Q: What does r2SCAN+rVV10 give for KPtAs (P2_13)?
A: The formation energy is -0.6 eV/atom.

Q: What does r2SCAN give for Tl4Al3Si3O12Cl (P-43n)?
A: The computed band gap is 4.2 eV.

Task: estimate the PBE result for Pt2NiGe (I4/mcm).
Answer: formation energy -0.3 eV/atom

Q: What does r2SCAN+rVV10 give for BaAlGeH (P-3m1)?
A: The net magnetic moment is 0.0 μB/atom.

Q: What does r2SCAN give for KNbSiO5 (P41)?
A: The volume is 15 Å³/atom.

Task: estimate the r2SCAN result for EuB6 (Pm-3m).
Answer: volume 10 Å³/atom
Measurements on it find a volume of 10.51 Å³/atom (diffraction).

Q: What does r2SCAN+D4 give for rock-salt GeSe (Fm-3m)?
A: The density is 5.75 g/cm³ and the states at Fermi level is 0.003 per eV per atom.
Measurements on GeSe (orthorhombic, Pnma) find a density of 5.56 g/cm³.

Task: estimate the r2SCAN result for MoSiN2S (P3m1).
Answer: net magnetic moment 0.0 μB/atom